Compound, Space group, System, Theory, Remark, Highest optical phonon frequency at Γ [1/cm], measured
C6H4S4, P-1, at 2 GPa, r2SCAN+D3(BJ), without LO-TO splitting, 3248, -
Ba2SnP2, #71, -, MACE-MPA-0 (machine-learned potential), without LO-TO splitting, 280, -
LiSr2CuO4, P4/mmm, -, MACE-MPA-0 (machine-learned potential), without LO-TO splitting, 549, -
ScPt5As, #123, -, DFT-PBEsol, without LO-TO splitting, 272, -
Sr2Pd4ZnGe3, P-4m2, -, DFT-PBEsol, without LO-TO splitting, 209, -
BaSrS2O8, #164, -, SevenNet-0 (machine-learned potential), without LO-TO splitting, 1097, -
ZrCo7, #187, -, DFT (r2SCAN), without LO-TO splitting, 282, -
RbAgF6, #148, -, DFT-PBEsol, without LO-TO splitting, 618, -
Al8N3As4Sb, #156, -, MACE-MPA-0 (machine-learned potential), doubtful: it relaxed to a cell whose proportions differ from the given one's by over 8%; without LO-TO splitting, 654, -
ScCuGe, #194, -, PET-OMat-S (machine-learned potential), without LO-TO splitting, 272, -
Sr2Pd2Ag, #15, -, DFT-PBEsol, without LO-TO splitting, 172, -
ZrCrIr6, #123, -, MACE-MPA-0 (machine-learned potential), without LO-TO splitting, 219, -
SrPtCuZn, #160, -, hybrid DFT (HSE06), without LO-TO splitting, 210, -
Ga5N3O3, #25, -, DFT-PBEsol, without LO-TO splitting, 830, -
TaCrIr6, #123, -, SevenNet-l3i5 (machine-learned potential), without LO-TO splitting, 239, -
HfS2, P-3m1, on the lattice of HfSe2, rev-vdW-DF2, without LO-TO splitting, 303, "unstrained HfS2 (1T, P-3m1): highest zone-centre phonon = 337.4 cm⁻¹ (single crystal, 300 K, Raman scattering)"